First-principles data

AM05 predicts that FeMnPtPd2Ni3 (Pm) has a computed band gap of 0.00 eV.
HSE gives a (100)-oriented surface of Ti-Nb-Pd compound Ti2NbPd8 (C2/m) (slab thickness = 13.2 Å) a WF of 3.58 eV.
PBEsol+D3(BJ) gives the (100) surface of SrIn2I4 (C2/m) (6.1 Å film) an ionization energy of 5.76 eV.
Experiment gives HGaO2 (Pnma) a formation enthalpy of -705.1 kJ/mol (powder, from solubility measurements and heat-capacity entropy). SevenNet-0 (machine-learned potential) gives diaspore-type HGaO2 a ΔEf of -1.60 eV atom⁻¹.
SOGGA11 predicts that a N atom occupying a S lattice site (site 2 of 4) in ordered HfSSe0.5Te0.5 (P1) (1 in every 8 substituted) has a mean density of states in a window of roughly ±0.4 eV centred on EF of 0.241 states/eV per atom.
GGA-PBEsol gives a (101) film of Hf5AlPb2 (about 7 Å thick) a WF of 3.76 eV.
SevenNet-0 (machine-learned potential) gives the Sc-Ti-Ni-Ga compound ScTiNi4Ga2 (Amm2) an average volume per atom of 14.0 Å³/atom.
SCAN+rVV10 predicts that neutral Sn on the Mn site in Mn-Pd-In-Sn compound Mn2Pd4InSn (R-3m) (simulation box of 32 atoms) has a mean density of states in a window of roughly ±0.4 eV centred on EF of 0.359 states/eV per atom, a DOS spin polarization near EF of -18.02 %, a total spin moment per cell of 30.03 μ_B and a largest on-site spin moment of 4.132 μ_B.